Computed values

Measurements on MgMoN2 (P63/mmc) find a volume of 9.68 Å³/atom (298 K, diffraction). r2SCAN meta-GGA predicts that layered hexagonal MgMoN2 has a volume of 9.6 Å³ per atom. HSE06 hybrid DFT predicts that scandium(III) phosphate (space group P2_1/c) (on the lattice of ScSbO4) has a calculated smallest direct gap of 4.071 eV. DFT-LDA gives Pt4Pd3In (space group I4/mmm) (on the lattice of Pt4Pd3Al) a density of states within about 0.2 eV of the Fermi level of 1.213 states/eV per atom. r2SCAN-L predicts that SnSi3 (space group Cm) (+1.5% biaxial strain in the (001) plane) has a volume of 23.7 Å³ per atom. DFT (PBEsol) gives Na2MgGeTe4 (space group I-4) (remark: doubtful: the cell is unstable against strain in DFT) an elastic constant C11 of 41.39 GPa, an elastic constant C12 of 18.33 GPa, an elastic constant C13 of 17.72 GPa, an elastic constant C33 of 13.38 GPa and an elastic constant C44 of 7.12 GPa. DFT (PBEsol) predicts that La2PTe (space group R-3m) has a resistivity at 300 K of 26.5 μΩ cm. HSE06 hybrid DFT predicts that CoPt2Pd (space group P4/mmm) has a calculated band gap of 0.00 eV. r2SCAN meta-GGA gives VOCl2Br (space group C2/m) (remark: doubtful: it includes the strain energy of another functional's geometry) an energy of formation of -1.51 eV per atom. DFT (PBEsol) gives AlGa3O4 (space group C2) (remark: doubtful) a hole mass (harmonic mean over directions) of 0.733 m_e. HSE06 hybrid DFT predicts that Ga2AlBAs4 (space group I-42m) has a calculated smallest direct gap of 1.668 eV. PBE0 gives Al2CrN3 (space group C2/m) a largest spin moment on one atom of 2.569 μB. DFT (PBEsol) predicts that RuRh7 (space group Fm-3m) (remark: doubtful) has a density of states within about 0.2 eV of the Fermi level of 1.253 states/eV per atom. r2SCAN+D3(BJ)-ATM gives YAlGa (space group P-6m2) (on the lattice of YAlSi) a resistivity times mean free path, ρλ (in the basal plane) of 13.77 10⁻¹⁶ Ω m². HSE06+D3(BJ) predicts that In2AlGaO6 (space group Cm) has a mean electron mass of 0.29 electron masses. HSE06 hybrid DFT gives NiGa2Se4 (space group P-42m) an energy of formation of -0.65 eV per atom. DFT (PBEsol) predicts that InAl5As6 (space group C222) has a lowest optical phonon at the zone centre (negative if imaginary) of 64.59 cm⁻¹, a mean electronic relative permittivity of 10.17, a mean lattice thermal conductivity at 300 K of 23.13 W/(m K), a mean lattice thermal conductivity at 300 K with a single isotope of each element of 23.16 W/(m K) and a long-wavelength refractive index (mean over directions) of 3.189. RPA@PBEsol gives Ti5Fe (space group P4/mmm) (remark: doubtful: it includes the strain energy of another functional's geometry) an energy of formation of -0.06 eV per atom. r2SCAN+D3(BJ) gives KRb3SeSO6 (space group P3m1) a mean electronic relative permittivity of 2.507, a long-wavelength refractive index (mean over directions) of 1.583 and a birefringence (extraordinary less ordinary index) of -0.039. GAM gives chalcopyrite-type CuPN2 a static permittivity of 11.5. HSE06 hybrid DFT predicts that alpha-PbO2-type germanium(IV) oxide (+3.6% shear strain between [001] and [010]) has a lowest optical phonon at the zone centre (negative if imaginary) of 189.8 cm⁻¹. As measured, CaTe (Fm-3m) has a = 6.345 Å (rocksalt) and a density of 4.33 g/cm³ (B1). r2SCAN meta-GGA predicts that rock-salt calcium monotelluride has a lattice constant a of 6.380 Å, a density of 4.288 g/cm³, a mean distance to the nearest neighbour of 3.190 Å and a mean distance from Te to its 6 nearest neighbours of 3.190 Å. r2SCAN meta-GGA predicts that sodium metagallate (space group R-3m) (+1% biaxial strain in the (0001) plane) has an energy relative to the unstrained cell of 2.377 meV/atom and a mean in-plane stress, positive in tension of 3.668 GPa. DFT (PBEsol) predicts that Mg4La2AlInO2 (space group I4/mmm) has a volume of 20.2 Å³ per atom. PBEsol+DMFT gives HfMnCuRh (space group F-43m) (on the lattice of HfMnIrRh) a largest lasting moment of a d shell in the paramagnet of 3.765 μB and a largest instantaneous moment of a d shell of 3.879 μB.